| formula | symmetry | case | measured | method | V/N [A^3/atom] |
|---|---|---|---|---|---|
| Zn3Cd2MgTe6 | Cm | - | - | DFT-PBEsol | 30.9 |
| CuMg3O4 | R-3m | - | - | MACE-MPA-0 (machine-learned potential) | 9.7 |
| Ca6SnSiO2 | P4/mmm | +1.2% biaxial strain in the (110) plane | - | PBEsol+D3 | 21.0 |
| ReTa4 | I4/m | - | - | PET-OMat-S (machine-learned potential) | 17.5 |
| monteponite (cadmium(II) oxide) | - | -3% axial strain in the [001] direction | unstrained CdO (Fm-3m): volume 12.95 Å³/atom (diffraction) | MACE-MPA-0 (machine-learned potential) | 13.5 |
| Ga2Cu2ZrHf | P-6m2 | - | - | DFT-PBEsol | 15.9 |
| SnRuLa | P4/nmm | - | - | DFT-r2SCAN | 25.3 |
| Cu2Mg2CsAs3 | Pmmm | external pressure of 0.5 GPa | - | MACE-MPA-0 (machine-learned potential) | 24.2 |
| CuFe4Ta5 | P4/mmm | - | - | DFT-PBEsol | 14.0 |
| CuAlSiTe4 | I-4 | -2% biaxial strain in the (001) plane | - | DFT-r2SCAN | 29.2 |
| SiSSe | P21/c | -1% uniaxial strain along [001] | - | PET-OMAD-S+D3(BJ) (machine-learned potential) | 22.5 |
| SnZrCa2S6 | P2_1/c | - | - | PET-OMat-S (machine-learned potential) | 22.6 |
| SnInLaCa | Amm2 | - | - | DFT-r2SCAN | 31.8 |
| SnZn2Se4 | I-42m | - | - | ωB97X | 26.3 |
| LiBSe2 | I-42d | - | - | DFT-r2SCAN | 17.7 |
| NbHfF6 | Fm-3m | +1% (111) biaxial strain | - | CHGNet 0.3.0 (machine-learned potential) | 19.0 |
| TaTiZr4N6 | Amm2 | +1% (100) biaxial strain | - | PET-MAD-S 1.6 (machine-learned potential) | 11.6 |
| RuFeNb6 | Pm-3 | - | - | PET-OMat-S (machine-learned potential) | 17.0 |
| Ru3IrZr2 | R-3m | - | - | DFT-PBEsol | 16.1 |
| YScAsSb | R3m | - | - | DFT-HSE06 | 24.8 |
| InIr4Mg2Ge3 | P-4m2 | - | - | DFT-PBEsol | 17.5 |
| PbAgSr | P-62m | - | - | DFT-PBEsol | 27.2 |
| Pt2AuSn4 | R-3m | - | - | PET-OMAD-S (machine-learned potential) | 21.7 |
| D019 trititanium aluminide | - | - | volume 16.72 Å³/atom (300 K, diffraction) | r²SCAN+rVV10 | 16.4 |